Simulation summary

SnPtS2Se2 [Pm] was studied in SevenNet-l3i5+D3(BJ) (machine-learned potential), where its volume equals 21.2 A^3/atom.

Within MACE-MPA-0 (machine-learned potential), NiPt2Fe [#123] is found to have a volume of 13.8 A^3/atom.

bcc Sb was studied in PET-OMAD-S (machine-learned potential), where its volume equals 25.9 A^3/atom. Experimentally, Sb (R-3m) has a volume of 29.99 Å³/atom (78 K, diffraction).

Janus SnSSe was studied in LDA, where its volume equals 23.3 A^3/atom.

3R-In2ZnS4 was studied in PBE+D3(BJ), where its volume equals 22.7 A^3/atom. Experiment gives it a volume of 22.65 Å³/atom (diffraction).

Within PET-OMAD-S (machine-learned potential), δ′-NbN is found to have a volume of 10.4 A^3/atom. In the lab, it shows a volume of 10.55 Å³/atom (diffraction).

TiZrHf2N4Br4 [#42] was studied in PBE+D3(BJ), where its volume equals 20.4 A^3/atom.

Ni2CoTiSi2 [#26] was studied in LDA, where its volume equals 11.6 A^3/atom.